MgNb₂O₆ (Pbcn, No. 60) by r2SCAN+rVV10 → mean atomic volume 11.2 Å³ per atom [experiment: volume 11.31 Å³/atom (diffraction)]
YbNi5 (P6/mmm) by DFT-r2SCAN → mean atomic volume 13.1 Å³ per atom [experiment: volume 13.41 Å³/atom (diffraction)]
K₂AgAs (Cmcm, No. 63) by r2SCAN+rVV10 → mean atomic volume 29.0 Å³ per atom [experiment: K2AgAs (C2221): volume 29.86 Å³/atom (diffraction)]
Ag₂₄Mg₇VF₄₈ (P1̄, No. 2) by DFT-r2SCAN → mean atomic volume 13.3 Å³ per atom
YCl (R-3m) by r2SCAN+rVV10 → mean atomic volume 27.7 Å³ per atom
spinel Lu₂MgSe₄ by DFT-r2SCAN → mean atomic volume 26.8 Å³ per atom
Ag₁₆Hg₈PtGe₇O₃₂ (P1, No. 1) by DFT-r2SCAN → mean atomic volume 14.7 Å³ per atom
stannite-type Cu₂ZnGeS₄ by DFT-r2SCAN → mean atomic volume 18.5 Å³ per atom
Hf₂GeO₆ (C2/m, No. 12) by r2SCAN+U → mean atomic volume 10.6 Å³ per atom
Ho₄Ni₄Ga₁₆H (P1, No. 1), no spin by DFT-r2SCAN → mean atomic volume 16.1 Å³ per atom
K₁₆Na₁₆ZrO₃(TeO₃)₁₅ (P3, No. 143) by DFT-r2SCAN → mean atomic volume 17.7 Å³ per atom
Bi(N3)3 (P-1) by HSE06+D3 → mean atomic volume 14.0 Å³ per atom